Ti4ZnC2Sb (P-6m2) by vdW-DF-cx → calculated bandgap 0.00 eV
Mg2BiPO6 (Cmcm, #63) by LDA (remark: doubtful: it includes the strain energy of another functional's geometry) → ΔE_f -2.66 eV/atom
ordered TaTe0.25Se1.75 (P3m1, #156) by LDA (remark: doubtful: it includes the strain energy of another functional's geometry) → ΔH_mix relative to TaSe2 (P-3m1) and TaTe2 (P-3m1) 6.033 meV per atom
1T-tin(IV) selenide, uniaxial [11-20] strain of +1.5% by r2SCAN+D3(BJ) → strain energy per atom 1.765 meV per atom, σ (uniaxial, tension positive) 1.411 GPa
Pb3SnS4 (C2/m, #12) by PET-OMat-S (machine-learned potential) → ΔE_f -0.52 eV/atom
CSi4 (C2/m, #12) by r²SCAN → polycrystalline transverse sound velocity 5.846 km/s, elastic Debye temperature θ_D 768.0 K
tetracobalt nitride (Co4N) (Pm-3m, #221) by vdW-DF-cx → ΔE_f -0.05 eV/atom
theta-aluminium oxide, biaxially strained by -2% in the (001) plane by GGA-PBEsol (remark: without LO-TO splitting) → highest phonon wavenumber at q = 0 (without LO–TO splitting) 820 1/cm [measured: unstrained Al2O3 (corundum, R-3c): highest zone-centre phonon = 751 cm⁻¹ (ceramic, Raman backscattering)]
B2AsSb (R3m) by r²SCAN → a-axis length 3.558 Å, unit-cell parameter c 17.46 Å, density ρ 5.681 g/cm3, ⟨d_NN⟩ 2.121 Å
CuAg3 (Pm-3m, #221), cell parameters taken from PdAg3 by rMS-RPBEl → electronic density of states near the Fermi level (within about 0.2 eV) 0.276 states/eV per atom
indium monobismuthide (InBi) (P4/nmm, #129) by HSE06+D3(BJ) → cell volume per atom 28.2 Å^3/atom [measured: volume = 29.88 Å³/atom (diffraction)]
SrLaAgIn (F-43m, #216) by HSE06 (remark: without LO-TO splitting) → highest phonon wavenumber at q = 0 (without LO–TO splitting) 122 1/cm
NbCo2Zn (Fm-3m, #225), biaxially strained by +2.4% in the (001) plane by PET-OMat-S (machine-learned potential) → lowest ω_opt(Γ) (< 0 if imaginary) 185.0 1/cm
Pd2Cu2Sn (I4mm) by r²SCAN → cell volume per atom 14.9 Å^3/atom
GaAlSe2 (P-6m2) by r2SCAN+D3(BJ) → cell volume per atom 24.7 Å^3/atom
monoclinic copper germanium sulphide, biaxially strained by +1.5% in the (001) plane by r2SCAN+D3(BJ)-ATM → calculated bandgap 0.40 eV [measured: unstrained Cu2GeS3 (Cc): band gap = 1.59 eV (exciton photoluminescence)]
LaCu (P6_3/mmc, #194), cell parameters taken from LaIr by GGA-PBEsol (remark: doubtful) → average electron speed at the Fermi level 2.675 10⁵ m/s
BeIn2SiN4 (I-42m, #121) by PET-OMAD-S (machine-learned potential) → bulk elastic modulus 165 GPa
Ca2PtAuP2 (P-6m2, #187), biaxially strained by +1.5% in the (001) plane by SevenNet-0 (machine-learned potential) → strain energy per atom 1.766 meV per atom, mean in-plane stress (negative in compression) 0.898 GPa
Rh2Ni4In2BC (I4/mmm, #139) by SevenNet-l3i5 (machine-learned potential) (remark: without LO-TO splitting) → highest phonon wavenumber at q = 0 (without LO–TO splitting) 683 1/cm
ordered Ba0.5Ca0.5Ga2O4 (Imm2, #44) by PET-OMAD-S (machine-learned potential) → cell volume per atom 13.9 Å^3/atom [measured: volume = 14.01 Å³/atom (293 K, diffraction)]
Li2HfP2 (P-3m1, #164) by HSE06 → lowest ω_opt(Γ) (< 0 if imaginary) 148.2 1/cm
carbon oxysulfide (COS) (R3m, #160), pressure: 4.5 GPa by HSE06+D3 → lowest ω_opt(Γ) (< 0 if imaginary) 158.8 1/cm
YAgO2 (C2/m, #12) by MACE-MPA-0 (machine-learned potential) → Voigt–Reuss–Hill shear modulus 27.87 GPa, E_VRH 76.07 GPa, Poisson's ratio from the Hill-averaged bulk and shear moduli 0.365